DFT results

Al2S3 in Cc
functional: PET-OMAD-S+D3(BJ) (machine-learned potential)
volume: 20 A^3/atom

Al2Ga2P2AsSb in No. 8, -1% biaxial strain in the (100) plane
functional: GFN1-xTB (tight binding)
volume: 23 A^3/atom

Hf5NbC6 in No. 12, -1% biaxial strain in the (001) plane
functional: GGA-PBE
volume: 12 A^3/atom

cubic tungstia, -3% uniaxial strain along [111]
functional: PET-MAD-S 1.6 (machine-learned potential)
volume: 14 A^3/atom
measured: unstrained WO3 (P21/c): volume 13.22 Å³/atom (diffraction)

YZn2Si2 in No. 164
functional: PET-OMat-S (machine-learned potential)
volume: 20 A^3/atom

gamma′-TiCo3
functional: GGA-PBE
volume: 12 A^3/atom
measured: volume 11.38 Å³/atom (diffraction)

hcp Rh in P63/mmc, +0.5% uniaxial strain along [0001]
functional: MEAM (force field)
volume: 14 A^3/atom
measured: unstrained Rh (Fm-3m): volume 13.75 Å³/atom (diffraction)

NaBaBi in No. 189, +1.5% biaxial strain in the (0001) plane
functional: GGA-PBEsol
volume: 37 A^3/atom
measured: unstrained NaBaBi (P-62m): volume 36.16 Å³/atom (diffraction)